Simulation summary

According to r2SCAN, Sc3In2YN6 (P-3m1) (remark: doubtful: two programs disagree under PBEsol) has a lattice thermal conductivity along the c axis at 300 K of 7.454 W/(m K).
According to r2SCAN, NaInO2 (R3m) (remark: doubtful: two programs disagree under PBEsol) has a lattice thermal conductivity along the c axis at 300 K of 5.509 W/(m K).
According to PBEsol, In3Ga3Sb5As (P3m1) (remark: doubtful) has a lattice thermal conductivity along the c axis at 300 K of 7.173 W/(m K).
At the PBEsol level, Cd3Hg2S4Te (R3m) (remark: doubtful; metallic, and in good metals electrons carry most of the heat; the lattice part leaves out scattering by electrons, so may be too high) shows a lattice thermal conductivity along the c axis at 300 K of 0.349 W/(m K).
According to r2SCAN, SnGeSi4 (I-4m2) (remark: doubtful: two programs disagree under PBEsol) has a lattice thermal conductivity along the c axis at 300 K of 28.77 W/(m K).
According to r2SCAN, MgCdSeTe (R3m) (remark: doubtful) has a lattice thermal conductivity along the c axis at 300 K of 6.356 W/(m K).
According to PBEsol, LiInS2 (R3m) (remark: doubtful) has a lattice thermal conductivity along the c axis at 300 K of 3.975 W/(m K). As measured, LiInS2 (Pna21) has a thermal conductivity of 7.6 W/(m K) (along c, 300 K).
At the r2SCAN level, NaIrS2 (R-3m) (remark: doubtful: two programs disagree under PBEsol) shows a lattice thermal conductivity along the c axis at 300 K of 2.026 W/(m K).
At the r2SCAN level, 2H-SiC (P63mc) (+1.6% uniaxial strain along [1-100]) (remark: doubtful: two programs disagree under PBEsol) shows a lattice thermal conductivity along the c axis at 300 K of 375.7 W/(m K). As measured, unstrained SiC (6H, P63mc) has a thermal conductivity of 273 W/(m K) (single crystal, along c, 300 K, semi-insulating).
At the r2SCAN level, In3GaAsBi3 (R3m) (remark: doubtful; metallic, and in good metals electrons carry most of the heat; the lattice part leaves out scattering by electrons, so may be too high) shows a lattice thermal conductivity along the c axis at 300 K of 3.151 W/(m K).
At the PBEsol level, InBN2 (P-4m2) (remark: doubtful) shows a lattice thermal conductivity along the c axis at 300 K of 31.46 W/(m K).
At the r2SCAN level, GeSi4C5 (R3m) (remark: doubtful) shows a lattice thermal conductivity along the c axis at 300 K of 112.8 W/(m K).
At the r²SCAN+D3(BJ) level, BeTe (P-3m1) (remark: doubtful: two programs disagree under rev-vdW-DF2) shows a lattice thermal conductivity along the c axis at 300 K of 2.090 W/(m K).
According to r2SCAN, In3Al2P5 (R3m) (remark: doubtful: two programs disagree under PBEsol) has a lattice thermal conductivity along the c axis at 300 K of 16.53 W/(m K).
At the rVV10 level, 2H-WTe2 (P63/mmc) (remark: doubtful) shows a lattice thermal conductivity along the c axis at 300 K of 2.316 W/(m K).
According to r2SCAN, GaAl2N3 (I4/mmm) (-1.6% equibiaxial strain in (001)) (remark: doubtful) has a lattice thermal conductivity along the c axis at 300 K of 23.33 W/(m K).
At the PBEsol level, In4AlAs4Sb (R3m) (remark: doubtful: two programs disagree under PBEsol) shows a lattice thermal conductivity along the c axis at 300 K of 5.904 W/(m K).
According to PBEsol, Cd2Zn4S3Te3 (P3m1) (remark: doubtful) has a lattice thermal conductivity along the c axis at 300 K of 1.696 W/(m K).
According to PBEsol, Zn2SiO4 (I-42m) (at 12 GPa) (remark: doubtful: two programs disagree under PBEsol) has a lattice thermal conductivity along the c axis at 300 K of 13.57 W/(m K).
According to rev-vdW-DF2, 3R-WS2 (remark: doubtful: two programs disagree under rev-vdW-DF2) has a lattice thermal conductivity along the c axis at 300 K of 3.183 W/(m K). Experiment gives WS2 (P63/mmc) a thermal conductivity of 1.7 W/(m K) (along c, 295 K).
According to r2SCAN, In2AlP2Sb (P3m1) (remark: doubtful) has a lattice thermal conductivity along the c axis at 300 K of 29.62 W/(m K).
According to r2SCAN, Ga2AlAs3 (P3m1) (at 1 GPa) (remark: doubtful: two programs disagree under PBEsol) has a lattice thermal conductivity along the c axis at 300 K of 33.14 W/(m K).
According to r²SCAN+D3(BJ), BS (P-3m1) (remark: doubtful: two programs disagree under rev-vdW-DF2) has a lattice thermal conductivity along the c axis at 300 K of 6.438 W/(m K).
At the r2SCAN level, Cd5S4Te (R3m) (remark: doubtful) shows a lattice thermal conductivity along the c axis at 300 K of 2.657 W/(m K).
According to r2SCAN, BeCd3S4 (I-42m) (remark: doubtful) has a lattice thermal conductivity along the c axis at 300 K of 6.226 W/(m K).
At the r2SCAN level, HfTi2SiC4 (P3m1) (remark: doubtful) shows a lattice thermal conductivity along the c axis at 300 K of 9.847 W/(m K).
At the r2SCAN level, Be2CdHgS4 (I-4) (remark: doubtful) shows a lattice thermal conductivity along the c axis at 300 K of 3.134 W/(m K).
At the r2SCAN level, Al2B2P3Sb (R3m) (remark: doubtful) shows a lattice thermal conductivity along the c axis at 300 K of 16.08 W/(m K).
According to PBEsol, Sn2Ge3SiN8 (R3m) (remark: doubtful: two programs disagree under PBEsol) has a lattice thermal conductivity along the c axis at 300 K of 15.87 W/(m K).
According to r2SCAN, SrCaB4C4 (I422) (remark: doubtful: two programs disagree under PBEsol) has a lattice thermal conductivity along the c axis at 300 K of 9.179 W/(m K).
According to PBEsol, chalcopyrite InGaP2 (I-42d) (remark: doubtful) has a lattice thermal conductivity along the c axis at 300 K of 35.03 W/(m K).
At the PBEsol level, BeZn3Se3Te (P3m1) (remark: doubtful) shows a lattice thermal conductivity along the c axis at 300 K of 7.035 W/(m K).